Simulation summary

Crystal; Symmetry; System; Theory; Remark; Result; observed
scheelite-type CaSeO₄; -; -; DFT (r2SCAN); -; reciprocal of the direction-averaged inverse hole effective mass 6.051 m0; -
tetragonal Cl2 Rb1; I4/mmm, no. 139; (110) plane strained biaxially by +3%; r²SCAN+D3(BJ); -; "reciprocal of the direction-averaged inverse hole effective mass 1.278 m0; elastic strain energy 4.980 meV per atom; mean in-plane stress σ∥ (positive = tensile) 0.715 GPa"; -
monoclinic C₄H₉NO₄Se; Pc, no. 7; (001) plane strained biaxially by +0.8%; rVV10; -; "reciprocal of the direction-averaged inverse hole effective mass 2.332 m0; elastic strain energy 0.088 meV per atom; mean in-plane stress σ∥ (positive = tensile) 0.191 GPa"; -
Pb2GeO4; I4/mmm; -; mBJ; -; "reciprocal of the direction-averaged inverse hole effective mass 0.894 m0; median ħω of optical transitions 7.000 eV"; -
tetragonal Ca1 H6 Ir1 Na1; P4/nmm, no. 129; (001) biaxial strain, ε∥ = +1.6%, ε⊥ = 0; hybrid DFT (HSE06); doubtful; reciprocal of the direction-averaged inverse hole effective mass 3.853 m0; -
pyrite-type SiN₂; -; (001) plane strained biaxially by -1.2%; hybrid DFT (HSE06); doubtful; reciprocal of the direction-averaged inverse hole effective mass 0.672 m0; -
trigonal Ga1 In1 Se2; P3m1, no. 156; -; r²SCAN+D3(BJ); -; "reciprocal of the direction-averaged inverse hole effective mass 0.248 m0; Voigt–Reuss–Hill shear modulus 16.78 GPa; VRH Young's modulus 42.14 GPa; elastic tensor component C11 82.61 GPa; elastic tensor component C12 25.55 GPa"; -
SnSe; P21/m; -1% uniaxial strain along [100]; HISS+SOC; doubtful; reciprocal of the direction-averaged inverse hole effective mass 0.148 m0; unstrained SnSe (Pnma): hole mass 0.35 m_e (photoemission)